Simulation summary

[PBE+U] BiMnCrO6 in P42nm: lattice constant a = 4.697 Å, lattice constant c = 9.382 Å
[PBEsol] hcp yttrium, biaxial ε_∥ = +1.2%, (0001) plane: lattice constant a = 3.636 Å, lattice constant c = 5.554 Å, density = 4.643 g/cm³, mean distance to the nearest neighbour = 3.481 Å, shortest distance from Y to its first shell of neighbours = 3.481 Å, longest distance from Y to its first shell of neighbours = 3.636 Å; vs observed: unstrained Y (hcp, P63/mmc): density 4.47 g/cm³ (293 K); unstrained Y (α, P63/mmc): a = 3.648, c = 5.732 Å (298 K)
[r2SCAN] ordered HgS0.25Se0.75 in P3m1, biaxial ε_∥ = +2.4%, (0001) plane: lattice constant a = 4.436 Å, lattice constant c = 13.90 Å, density = 7.512 g/cm³, mean distance to the nearest neighbour = 2.664 Å, shortest distance from Hg to its first shell of neighbours = 2.595 Å, longest distance from Hg to its first shell of neighbours = 2.709 Å
[PBE+U] Na3Li5CrO6 in P6_3cm: lattice constant a = 5.763 Å, lattice constant c = 12.64 Å
[r2SCAN] perovskite-type YRh3B in Pm-3m: lattice constant a = 4.179 Å, density = 9.296 g/cm³, mean distance to the nearest neighbour = 2.262 Å, shortest distance from B to its first shell of neighbours = 2.089 Å, longest distance from B to its first shell of neighbours = 2.089 Å; vs observed: a = 4.163 Å (polycrystal, powder X-ray diffraction)
[PBEsol] Cs2SnGeI6 in P4/mmm: lattice constant a = 6.018 Å, lattice constant c = 11.99 Å, density = 4.659 g/cm³, mean distance to the nearest neighbour = 3.210 Å
[LDA] cubic perovskite NaMoO3: lattice constant a = 3.836 Å, density = 4.912 g/cm³, mean distance to the nearest neighbour = 2.077 Å
[PBEsol] Li7Mg in P-6m2, +2.4% biaxial strain in the (0001) plane: lattice constant a = 6.221 Å
[r2SCAN] MgCdZn4O6 in P2/m, biaxial ε_∥ = +0.8%, (001) plane: lattice constant a = 5.400 Å, lattice constant b = 3.093 Å, lattice constant c = 7.471 Å, density = 6.577 g/cm³, mean distance to the nearest neighbour = 2.142 Å, shortest distance from Mg to its first shell of neighbours = 2.161 Å
[PBEsol] Sn2Ge3SiN8 in C2/m, +1.6% [100] uniaxial strain: lattice constant a = 10.46 Å, lattice constant b = 5.974 Å, lattice constant c = 5.961 Å, density = 6.508 g/cm³, mean distance to the nearest neighbour = 1.954 Å, shortest distance from Si to its first shell of neighbours = 1.954 Å
[PBEsol] GaAlN2 in P3m1, -3% biaxial strain in the (0001) plane: lattice constant a = 3.052 Å, lattice constant c = 5.173 Å, density = 4.964 g/cm³, mean distance to the nearest neighbour = 1.882 Å, shortest distance from Ga to its first shell of neighbours = 1.902 Å, longest distance from Ga to its first shell of neighbours = 1.946 Å
[PBE] thortveitite (Sc2Si2O7) in C2/m, +1% biaxial strain in the (001) plane: lattice constant a = 6.619 Å, lattice constant b = 8.664 Å, lattice constant c = 4.694 Å, density = 3.271 g/cm³, mean distance to the nearest neighbour = 1.727 Å, shortest distance from Si to its first shell of neighbours = 1.628 Å; vs observed: Sc2Si2O7 (C2/m): a = 6.503, b = 8.498, c = 4.682 Å (structure refinement, on the paper's own axes); unstrained Sc2Si2O7 (thortveitite, C2/m): density 3.3 g/cm³
[PBE] HfZrGe2O8 in I-4: lattice constant a = 4.901 Å, lattice constant c = 10.64 Å, density = 7.054 g/cm³, mean distance to the nearest neighbour = 1.853 Å, shortest distance from Zr to its first shell of neighbours = 2.150 Å, longest distance from Zr to its first shell of neighbours = 2.293 Å
[PBE+U] Ba5V4O15 in P-3m1: lattice constant a = 5.677 Å, lattice constant c = 11.65 Å
[r2SCAN] SnSi3 in P3m1, +2.4% uniaxial strain along [1-100]: lattice constant a = 4.091 Å, lattice constant c = 6.668 Å, density = 3.540 g/cm³, mean distance to the nearest neighbour = 2.427 Å, shortest distance from Sn to its first shell of neighbours = 2.537 Å, longest distance from Sn to its first shell of neighbours = 2.609 Å
[r2SCAN+rVV10] TaW2MoS8 in Pmm2, -3% [100] uniaxial strain: lattice constant a = 3.121 Å, lattice constant b = 12.35 Å, lattice constant c = 5.615 Å, density = 6.912 g/cm³, mean distance to the nearest neighbour = 2.404 Å, shortest distance from W to its first shell of neighbours = 2.400 Å
[PBE] 2H-CuGaO2 in P63/mmc, -0.8% biaxial strain in the (0001) plane: lattice constant a = 2.997 Å, lattice constant c = 11.61 Å, density = 6.078 g/cm³, mean distance to the nearest neighbour = 1.909 Å, shortest distance from Ga to its first shell of neighbours = 2.013 Å, longest distance from Ga to its first shell of neighbours = 2.013 Å; vs observed: unstrained CuGaO2 (R-3m): density 6.034 g/cm³ (X-ray)
[PBEsol] SiO2 in Ima2, +1.6% biaxial strain in the (001) plane (remark: doubtful): lattice constant a = 9.980 Å, lattice constant b = 8.782 Å, lattice constant c = 5.169 Å, strain normal to the (001) plane = 0.567 %
[PBEsol] SnSi5Ge6 in Pmm2, +0.75% uniaxial strain along [010]: lattice constant a = 3.988 Å, lattice constant b = 12.09 Å, lattice constant c = 5.615 Å, density = 4.263 g/cm³, mean distance to the nearest neighbour = 2.425 Å, shortest distance from Ge to its first shell of neighbours = 2.398 Å
[PBE] MgSiO3 in R32, +1.2% uniaxial strain along [1-100]: lattice constant a = 4.934 Å, lattice constant c = 12.88 Å, density = 3.714 g/cm³, mean distance to the nearest neighbour = 1.853 Å, shortest distance from Si to its first shell of neighbours = 1.814 Å, longest distance from Si to its first shell of neighbours = 1.848 Å; vs observed: unstrained MgSiO3 (enstatite, Pbca): density 3.21 g/cm³ (theoretical density)
[PBEsol] HfZr2Ti2N5 in R-3m, biaxial ε_∥ = -1.6%, (0001) plane: lattice constant a = 3.078 Å, lattice constant c = 38.50 Å, density = 8.304 g/cm³, mean distance to the nearest neighbour = 2.172 Å, shortest distance from Hf to its first shell of neighbours = 2.204 Å, longest distance from Hf to its first shell of neighbours = 2.204 Å
[PBEsol] Pb6SSe2Te3 in C2/m, +1.2% biaxial strain in the (001) plane: lattice constant a = 7.734 Å, lattice constant b = 13.39 Å, lattice constant c = 7.557 Å, density = 8.196 g/cm³, mean distance to the nearest neighbour = 3.065 Å, shortest distance from Se to its first shell of neighbours = 3.070 Å
[PBE] InGa3O6 in Cm, -3% uniaxial strain along [001]: lattice constant a = 12.80 Å, lattice constant b = 3.160 Å, lattice constant c = 5.963 Å, density = 5.938 g/cm³, mean distance to the nearest neighbour = 1.932 Å, shortest distance from In to its first shell of neighbours = 2.015 Å
[PBE] ZrSnSe4 in Imma, biaxial ε_∥ = -1%, (100) plane: lattice constant a = 7.662 Å, lattice constant b = 7.721 Å, lattice constant c = 11.10 Å, density = 5.319 g/cm³, mean distance to the nearest neighbour = 2.717 Å, shortest distance from Se to its first shell of neighbours = 2.702 Å